Simulation summary

When PbGe2C (space group R3m) (-0.8% biaxial strain in the (11-20) plane) is calculated with DFT-PBEsol, the computed electronic band gap is 0.00 eV.

When AlCoMnZr (space group F-43m) is calculated with rSCAN, the computed electronic band gap is 0.00 eV.

When ReTaS2Te2 (space group Imm2) (-1.5% biaxial strain in the (010) plane) is calculated with DFT-PBEsol, the computed electronic band gap is 0.00 eV.

We ran TPSS on Zr2LaKO6 (space group Pmma) (+1.5% biaxial strain in the (001) plane) and found that its computed electronic band gap is 3.41 eV.

We ran DFT-PBE on TiAs (space group Fm-3m) and found that its computed electronic band gap is 0.00 eV. Experimentally, TiAs (P63/mmc) has a band gap of 0 eV (metallic, no gap).

We ran HSE06@PBE on Mg4H7F (space group Amm2) and found that its computed electronic band gap is 5.13 eV.

When cubic BAs (+2.25% shear strain between [001] and [110]) is calculated with GW (G0W0 from PBE), the computed electronic band gap is 1.66 eV. When unstrained BAs (zincblende, F-43m) is measured, the band gap is 1.82 eV.

When delafossite CuInO2 (space group R-3m) is calculated with DFT-PBE, the computed electronic band gap is 0.40 eV.

When AlGa2NP2 (space group Imm2) (at 20 GPa) is calculated with HSE06@PBE, the computed electronic band gap is 1.39 eV.

When In2Al4NP5 (space group Cm) (+1.5% uniaxial strain along [100]) is calculated with DFT-HSE06, the computed electronic band gap is 0.58 eV.

When MoSSe (space group P-6m2) (-2.4% biaxial strain in the (0001) plane) is calculated with DFT-r2SCAN, the computed electronic band gap is 0.94 eV. When MoSSe (Janus 1H monolayer, P3m1) is measured, the optical gap is 1.75 eV (monolayer, 77 K, photoluminescence).

We ran DFT-PBE on SnGe2O6 (space group C222) (on the lattice of Ti2SnO6) and found that its computed electronic band gap is 1.33 eV.

We ran PBE0@PBE on a two-dimensional structure of ordered Hf0.5Zr0.5S2 (+3% biaxial strain in its plane) and found that its computed electronic band gap is 3.28 eV.

We ran GW (G0W0 from PBE) on ordered In0.5Ga0.5N (space group P3m1) (at 6 GPa) and found that its computed electronic band gap is 1.13 eV. In the lab, In0.5Ga0.5N (alloy, wurtzite, P63mc) shows a band gap of 1.75 eV (film, 295 K, optical absorption).

When AlScO3 (space group R-3) is calculated with WC, the computed electronic band gap is 4.50 eV.

We ran HSE06@PBE on ordered Sn0.5Ge0.5Se0.25Te0.75 (space group Cm) (-1% uniaxial strain along [001]) and found that its computed electronic band gap is 0.54 eV.